First-principles data

crystal, space group, system, observed, theory, volume [Å³/atom]
tetragonal Nb₅Fe, "P4/mmm, #123", +1.6% biaxial strain in the (001) plane, -, MACE-MPA-0 (machine-learned potential), 17.3
monoclinic AcLu₃O₆, "Cm, #8", -, -, DFT-HSE06, 14.3
LiPF6, Fm-3m, -, -, optB88-vdW, 12.3
tetragonal Ru₃ZnSiGe, "I4/mmm, #139", -, -, PET-OMat-S (machine-learned potential), 13.5
rhombohedral Hf₂V₃Pt, "R3̄m, #166", -, -, DFT-r2SCAN, 16.3
monoclinic SnClBr₃, "Cc, #9", -, -, r²SCAN+D3(BJ), 30.8
cubic CaTiF₆, "Fm3̄m, #225", -, CaTiF6 (R-3m): volume = 16.99 Å³/atom (diffraction), DFT-PBEsol, 17.4
monoclinic CuInZrSe₃, "P2₁/m, #11", -, -, r²SCAN+rVV10, 23.8
InAu2Sb, Pm, +0.75% uniaxial strain along [010], -, MACE-MPA-0 (machine-learned potential), 22.7
orthorhombic BaCaNb₂B₈, "Immm, #71", -, -, DFT-PBEsol, 11.0
rhombohedral ZnSiAs₂, "R3m, #160", -1% biaxial strain in the (11-20) plane, -, DFT-r2SCAN, 21.5
tetragonal AgO, "I4₁/a, #88", -, volume = 13.31 Å³/atom (diffraction), DFT-PBEsol, 13.2
tetragonal ScRhGa₅, "P4/mmm, #123", -, -, PET-OMat-S (machine-learned potential), 17.4
tetragonal Ba₂BeN₂, "I4/mmm, #139", +1.5% uniaxial strain along [100], -, DFT-r2SCAN, 20.6
trigonal GaAl₂P₃, "P3m1, #156", +2% uniaxial strain along [0001], -, rSCAN, 20.8
trigonal GaAl₂As₃, "P3m1, #156", -, -, PBEsol+D3, 22.8